[HSE] MgSeO4 [Cmcm, orthorhombic]: computed direct band gap = 5.04 eV
[HSE06+D3] 1T-HfS2 [P-3m1]: computed direct band gap = 2.66 eV, computed band gap with SOC = 1.57 eV, density = 6.32 g cm⁻³, energy relative to the most stable decomposition products = -80 meV/atom; vs experiment: band gap = 1.7 eV, density = 6.03 g/cm³
[r²SCAN] orthorhombic perovskite LaScO3: atomic volume = 13.3 Å³/atom; vs experiment: volume = 13.31 Å³/atom (diffraction)
[the study of adsorption in HSE06 (starting from r2SCAN's structures)] WCoSi [Pnma, orthorhombic], (112) face: O adsorption energy (HSE06) = -1.529 eV
[r2SCAN+U+rVV10] NiAl2S4 [P-3m1]: bulk modulus B0 = 45 GPa
[r2SCAN+U] UMoO5 [Pcca, orthorhombic]: O2 release energy = 3.81 eV per molecule, first-stage gravimetric O2 release capacity = 1.9 %
[r²SCAN] Bi2TiO5 [Cmc21, orthorhombic]: computed direct band gap = 3.14 eV
[r²SCAN] CuHg2BSe4 [I-42m, tetragonal]: net magnetic moment μ = 0.00 μB/atom
[r2SCAN+rVV10] RhGa15Bi8P8 [C2, monoclinic]: bulk modulus B0 = 63 GPa
[r²SCAN] Hf2Ti2N3 [C2/m, monoclinic], dilute solid solution of copper: Cu solution energy E_sol = 2.42 eV, heat of solution of copper at its solubility limit = 2.50 eV, lattice volume change per dissolved copper atom = 1.3 Å³, ΔH_sol(saturation) − ΔH_sol(elemental reference) = 0.09 eV
[r2SCAN+rVV10] BiMg2FeO6 [R3]: computed energy gap = 1.21 eV
[RPBE] TiSn2O4 [P42/mbc, tetragonal], compare: mixture: V0 (RPBE) = 16.55 Å³/atom, formation energy computed using the RPBE functional = -1.886 eV/atom
[r²SCAN] Fe6NiGaN2 [Fm-3m, cubic]: largest site-resolved magnetic moment = 2.35 μ_B, magnetization = 1.66 T, magnitude of the spin polarisation of the Fermi-level density of states = 82 %, energy advantage of parallel spin alignment over the best alternative arrangement = 15 meV per magnetic atom
[r²SCAN] Ca7Sc16SnSe32 [C2/m], (22-1) surface: surface energy = 0.42 J m⁻²
[HSE] Sr2Sc2O5 [C2/m]: computed direct band gap = 5.13 eV
[band alignment in G0W0 (on r2SCAN's bands)] NaBi5Ta4O18 [Cm, monoclinic], (010) face (remark: from the mean of two faces 2.2 eV apart): ionisation potential of the most stable crystal face from one-shot GW = 6.93 eV, G0W0 electron affinity = 2.36 eV
[the study of a defect (r2SCAN, against HSE06's band edges)] LN-type ZnSnO3, S in an interstitial position: ΔHf of the defect at EF = E_VBM + Eg/2 in its most favorable growth limit = 1.22 eV, formation energy of the interstitial with the Fermi level at midgap, referenced to the pure element = 0.67 eV
[r2SCAN+rVV10] Sr2ThO4 [Pbam], no spin: computed direct band gap = 3.96 eV
[r²SCAN] Ir2In5 [C2/c]: net magnetic moment μ = 0.00 μB/atom
[r2SCAN0] SrCa26O27 [Fm-3m, cubic]: heat of formation = -3.20 eV/atom
[a search for surface states (r2SCAN)] LaYTe3 [Cmcm, orthorhombic] (remark: may differ on a face or cut of like energy; a narrow gap among heavy atoms, without spin-orbit coupling): computed surface Eg with a semi-local functional = 0.35 eV
[r²SCAN] TiMnIr2 [Fm-3m, cubic]: density = 13.97 g cm⁻³, energy relative to the most stable decomposition products = -53 meV/atom, E_coh = 6.32 eV/atom, N(EF) = 0.12 per eV per atom
[r2SCAN+rVV10] CuGeAsS [Pca21, orthorhombic]: elastic shear modulus = 39 GPa, elastic modulus = 102 GPa
[r2SCAN+D4] AgC6O2N2H5S [P21/c]: net magnetic moment μ = 0.00 μB/atom